Formula; Symmetry; Case; expt.; Method; Remark; Result
Mo5V3; Cmmm; -; -; r2SCAN; -; "a-axis length 6.169 Å; b 8.718 Å; cell length c 4.371 Å; density 8.936 g/cc; mean nearest-neighbour distance 2.656 Å"
Ba2AgSbO6; I4/m; -; -; PBEsol; doubtful; static εr 20.1
MnFe3; R-3m; +1.2% uniaxial strain along [0001]; -; PBEsol; -; average lateral strain -0.296 %
PtAuAg2; R-3m; -; -; PBEsol; -; formation energy per atom -0.04 eV atom⁻¹
Ti3Mo2Cu; P4/mmm; -; -; HSE06; -; V/N 15.4 Å^3/atom
Bi4As2Te3; P-3m1; -; -; rVV10; -; formation energy per atom -0.11 eV atom⁻¹
AtIBr2; Cmc21; -; -; r²SCAN+D4; -; formation energy per atom -0.40 eV atom⁻¹
Sr2ZnO3; P-3m1; on the lattice of Ca2ZnO3; -; rigid-ion Morse (force field); -; bulk elastic modulus 196 GPa
Cl; C2/m; -; -; GW (G0W0 from PBE); -; calculated minimum direct band gap 4.553 eV
Y8Se3; R-3m; -; -; SevenNet-0 (machine-learned potential); -; formation energy per atom -0.93 eV atom⁻¹
Co2FeGa; Fm-3m; -; volume 11.80 Å³/atom (diffraction); r2SCAN; -; V/N 11.4 Å^3/atom
Zn2CuGaSe4; Fmm2; -; -; Hartree-Fock; -; "onset energy of strong light absorption (abs. coeff. 10/μm) 9.012 eV; optical reflectance for 589 nm light 10.19 %; index of refraction at 589 nm 1.938; extinction coefficient k at 589 nm 0.000; index of refraction at 193 nm 2.131; extinction coefficient k at 193 nm 0.000"
CdHg4SeTe4; Imm2; -3% biaxial strain in the (001) plane, other dimensions held; -; HSE06; -; calculated band gap Eg 0.22 eV
Y2Cu4As5; I4/mmm; -; -; PBEsol; -; lowest zone-center optical phonon frequency (negative if imaginary) 60.13 cm⁻¹
Co6NiGe4; P3m1; -; -; optB86b-vdW; -; "electronic density of states near the Fermi level (within about 0.4 eV) 1.096 states/eV per atom; spin polarization ratio near the Fermi energy -30.69 %; largest local spin magnetic moment μ_spin 1.020 Bohr magnetons"
cubic double perovskite Sr2AlNbO6; -; -; -; r²SCANh; -; calculated minimum direct band gap 4.339 eV
Hf3CdHg2Ga6; C2/m; -; -; r2SCAN; -; "a-axis length 10.02 Å; b 6.001 Å; cell length c 7.204 Å; density 11.26 g/cc; mean nearest-neighbour distance 2.906 Å; β angle of the conventional unit cell 93.24 degrees"
CsCl-type CsBr; Pm-3m; -1.6% biaxial strain in the (110) plane; unstrained CsBr (Pm-3m): density 4.43 g/cm³ (298 K); HSE06; -; "density 4.351 g/cc; mean nearest-neighbour distance 3.716 Å; shortest Cs–neighbor distance in the first coordination shell 3.716 Å; maximum distance from Cs to its first-shell neighbors 3.786 Å; lattice strain perpendicular to the (110) planes 1.199 %"
MgCu2SiSSe3; P1; P1 order with 67% unlike pairs; -; HSE06; -; "density 4.343 g/cc; mean nearest-neighbour distance 2.286 Å"
Ca2Pd2Al; Fdd2; -; -; PBEsol; -; electronic density of states near the Fermi level (within about 0.2 eV) 0.488 states/eV per atom
InAl4PSb4; I-4; at 0.5 GPa; -; SevenNet-l3i5 (machine-learned potential); -; V/N 28.9 Å^3/atom
HfTiZr2O2; P1; -; -; HSE06; -; electronic density of states near the Fermi level (within about 0.4 eV) 0.251 states/eV per atom
NbSn3S7Se; R3m; -; -; PBEsol; -; electronic density of states near the Fermi level (within about 0.4 eV) 0.309 states/eV per atom
CoPd4Ni8; C2/m; -; -; r2SCAN; -; "electronic density of states near the Fermi level (within about 0.4 eV) 1.112 states/eV per atom; spin polarization ratio near the Fermi energy -74.89 %; largest local spin magnetic moment μ_spin 2.069 Bohr magnetons"